Calculated properties

When BiInCsH (P3m1, No. 156) is calculated with DFT (PBEsol), the lowest ω_opt(Γ) (< 0 if imaginary) is 52.83 cm^-1.
We ran hybrid DFT (HSE06) on Sn₂InAu₂Sb (P4̄m2, No. 115) and found that its mean density of states in a window of roughly ±0.4 eV centred on E_F is 0.362 states/eV per atom.
When B3As2Sb (I-4m2) is calculated with OFR2, the computed bandgap energy is 0.9 eV.
We ran hybrid DFT (HSE06) on GaAl3P3Sb (Amm2) and found that its computed E_g^dir is 1.135 eV and its directional harmonic mean hole mass ⟨1/m_h*⟩⁻¹ is 0.222 mₑ.
When BeLi₂GeSe₄ (I4̄, No. 82) is calculated with r²SCAN+D3(BJ), the effective mass of electrons is 0.71 mₑ.
When SrCaAg₂Cl₆ (R3, No. 146) is calculated with DFT-LDA, the effective mass of electrons is 0.38 mₑ.
When Ta2RuAl (Immm) is calculated with hybrid DFT (HSE06) (remark: without LO-TO splitting), the highest optical phonon frequency at Γ is 306 cm^-1.
We ran DFT (PBEsol) on CuSr₂O₃ (Immm, No. 71) and found that its volume per atom is 14 Å^3/atom. When it is measured, the volume is 14.54 Å³/atom (diffraction).